DFT results

Compound & Space group & System & Theory & Remark & Result & experimental value \\
\hline
CrOF3 & P41 & - & DFT-HSE06 & - & calculated largest Eg near the Fermi energy 4.100 eV; calculated energy gap between occupied and unoccupied states 4.100 eV; largest atomic spin magnetic moment 0.939 μB & - \\
YSc3Al4N8 & Cm & - & evGW0@PBEsol & - & calculated largest Eg near the Fermi energy 2.158 eV; calculated energy gap between occupied and unoccupied states 2.158 eV & - \\
B6P2AsSb3 & P3m1 & neutral V(Sb) (site 2 of 3), 48-atom cell & DFT-HSE06 & - & calculated largest Eg near the Fermi energy 0.774 eV; calculated energy gap between occupied and unoccupied states 0.774 eV; M_tot per cell 1 μB; largest atomic spin magnetic moment 0.362 μB & - \\
Tl2ZrF6 & P-3m1 & Cd(Tl), 1 in 6 & DFT-HSE06 & - & calculated largest Eg near the Fermi energy 3.010 eV; calculated energy gap between occupied and unoccupied states 1.800 eV; M_tot per cell 1 μB; largest atomic spin magnetic moment 0.386 μB & - \\
cubic double perovskite Sr2AlNbO6 & - & Ba(Sr), 1 in 8 & DSH & - & calculated largest Eg near the Fermi energy 5.796 eV; calculated energy gap between occupied and unoccupied states 5.796 eV & - \\
GaAl5P6 & R3 & Ni(Al) (site 2 of 3), 1 in 20 & DD-RSH-CAM & doubtful & calculated largest Eg near the Fermi energy 1.685 eV; calculated energy gap between occupied and unoccupied states 0.418 eV & - \\
Rb3ZnH5 & I4/mcm & - & DFT-HSE06 & - & calculated largest Eg near the Fermi energy 4.318 eV; calculated energy gap between occupied and unoccupied states 4.318 eV & - \\
GaAlBAs3 & Pm & Si(As) (site 6 of 6), 1 in 24 & DFT-r2SCAN & - & calculated largest Eg near the Fermi energy 0.691 eV; calculated energy gap between occupied and unoccupied states 0.000 eV & - \\
AgBiCr2O8 & I-4 & Mo(Cr) (site 1 of 2), 1 in 8 & DFT-HSE06 & - & calculated largest Eg near the Fermi energy 2.537 eV; calculated energy gap between occupied and unoccupied states 2.537 eV & - \\
InNbO4 & C2/m & Lu(In), 1 in 6 & DFT-PBEsol & - & calculated largest Eg near the Fermi energy 3.530 eV; calculated energy gap between occupied and unoccupied states 3.530 eV & - \\
K2PdF6 & P-3m1 & Cu(Pd), 1 in 6 & DFT-PBEsol & doubtful & calculated largest Eg near the Fermi energy 1.388 eV & - \\
InAlP2 & Cm & As substituting for P (site 1 of 6), 1 in 18 & GW (G0W0 from PBEsol) & - & calculated largest Eg near the Fermi energy 1.875 eV; calculated energy gap between occupied and unoccupied states 1.875 eV & In0.5Al0.5P (zincblende random alloy, F-43m): smallest direct gap 2.6 eV (film, low-temperature optical absorption) \\